With DFT-PBE, we obtain for cubic InP [F-43m, No. 216] an isotropic Poisson ratio (VRH) of 0.276, an empirical Vickers hardness estimate of 4.731 GPa, an aggregate compressional wave velocity VP of 4.704 km/s, a transverse sound velocity vt of the polycrystalline aggregate of 2.615 km/s and an elastic Debye temperature θD of 291.1 K. Measurements on it find a Poisson's ratio of 0.292 (isotropic average of measured elastic constants), a nanoindentation hardness of 5.1 GPa, a longitudinal speed of sound of 5.13 km/s, a transverse speed of sound of 3.08 km/s and a Debye temperature of 321 K (zincblende, 0 K).

With DFT-PBEsol, we obtain for rock-salt PbSe [Fm-3m, No. 225] an isotropic Poisson ratio (VRH) of 0.263, an aggregate compressional wave velocity VP of 3.357 km/s, a transverse sound velocity vt of the polycrystalline aggregate of 1.905 km/s and an elastic Debye temperature θD of 206.9 K. In experiments on it, the Poisson's ratio is 0.27 (polycrystal), the longitudinal speed of sound is 3220 m/s (NaCl type), the transverse speed of sound is 1760 m/s (NaCl type) and the Debye temperature is 141 K (rock-salt).

Calculations on cubic TiSiO4 [F-43m, No. 216] with LDA+U yield an isotropic Poisson ratio (VRH) of 0.404, an aggregate compressional wave velocity VP of 8.803 km/s, a transverse sound velocity vt of the polycrystalline aggregate of 3.533 km/s and an elastic Debye temperature θD of 434.8 K.

With DFT (r2SCAN), we obtain for cubic GeTe [Fm-3m] an isotropic Poisson ratio (VRH) of 0.162, an aggregate compressional wave velocity VP of 4.255 km/s, a transverse sound velocity vt of the polycrystalline aggregate of 2.704 km/s and an elastic Debye temperature θD of 296.4 K. In experiments on GeTe (R3m), the transverse speed of sound is 1.74 km/s (polycrystal, 300 K, resonant ultrasound). In experiments on GeTe (rhombohedral, R3m), the Poisson's ratio is 0.25 (ceramic, 300 K, derived from ultrasonic sound velocities) and the longitudinal speed of sound is 3.384 km/s (ceramic, 300 K, ultrasonic flaw detector). In experiments on GeTe (trigonal, distorted NaCl, R3m), the Debye temperature is 205 K (calorimetric, 3-D Debye fit to heat capacity, 50 K to room temperature).

Calculations on cubic SnSiO4 [F-43m, No. 216] with DFT-PBE yield an isotropic Poisson ratio (VRH) of 0.402, an aggregate compressional wave velocity VP of 7.229 km/s, a transverse sound velocity vt of the polycrystalline aggregate of 2.924 km/s and an elastic Debye temperature θD of 347.7 K.

With GFN1-xTB (tight binding), we obtain for diamond cubic Si [Fd-3m] an isotropic Poisson ratio (VRH) of 0.264, an empirical Vickers hardness estimate of 7.114 GPa, an aggregate compressional wave velocity VP of 8.320 km/s, a transverse sound velocity vt of the polycrystalline aggregate of 4.713 km/s and an elastic Debye temperature θD of 556.9 K. In the lab, it shows a Poisson's ratio of 0.28 (cubic), a microindentation hardness of 1100 kgf/mm², or 10.79 GPa (293 K, as cast), a longitudinal speed of sound of 8.95 km/s (298 K, isotropic average from elastic moduli), a transverse speed of sound of 5.39 km/s (single crystal) and a Debye temperature of 658 K (diamond).

With DFT-PBE, we obtain for cubic TlCaCl3 [Pm-3m, No. 221] an isotropic Poisson ratio (VRH) of 0.302, an aggregate compressional wave velocity VP of 3.309 km/s, a transverse sound velocity vt of the polycrystalline aggregate of 1.764 km/s and an elastic Debye temperature θD of 185.9 K.

With DFT-PBE, we obtain for cubic Ta4GeC3 [P-43m, No. 215] an isotropic Poisson ratio (VRH) of 0.458.

With PBEsol+D3(BJ), we obtain for zinc-blende GaSb an isotropic Poisson ratio (VRH) of 0.258, an empirical Vickers hardness estimate of 4.888 GPa, an aggregate compressional wave velocity VP of 4.190 km/s, a transverse sound velocity vt of the polycrystalline aggregate of 2.394 km/s and an elastic Debye temperature θD of 260.4 K. Measurements on it find a Poisson's ratio of 0.31 (zincblende), a Knoop hardness of 4.41 GPa, a longitudinal speed of sound of 4.3 km/s, a transverse speed of sound of 2.52 km/s and a Debye temperature of 269 K.

Calculations on cubic ZrO2 [Fm-3m] with DFT-PBE yield an isotropic Poisson ratio (VRH) of 0.305, an aggregate compressional wave velocity VP of 7.854 km/s, a transverse sound velocity vt of the polycrystalline aggregate of 4.159 km/s and an elastic Debye temperature θD of 621.1 K. As measured, ZrO2 (Fm-3m) has a Poisson's ratio of 0.32 (cubic). As measured, ZrO2 (phase not stated) has a longitudinal speed of sound of 7020 m/s (ceramic, sample density 5.70 g/cm3) and a transverse speed of sound of 3660 m/s, or 3.66 km/s (ceramic, sample density 5.70 g/cm3).

With DFT-PBEsol, we obtain for cubic Zr3Al [Pm-3n, No. 223] an isotropic Poisson ratio (VRH) of 0.297, an aggregate compressional wave velocity VP of 5.321 km/s, a transverse sound velocity vt of the polycrystalline aggregate of 2.862 km/s and an elastic Debye temperature θD of 347.2 K.

With PET-OMat-S+D3(BJ) (machine-learned potential), we obtain for tetragonal In2GaP3 [I-4m2, No. 119] (keeping the In2GaAs3 lattice) an isotropic Poisson ratio (VRH) of 0.153, an aggregate compressional wave velocity VP of 4.452 km/s, a transverse sound velocity vt of the polycrystalline aggregate of 2.850 km/s and an elastic Debye temperature θD of 312.1 K.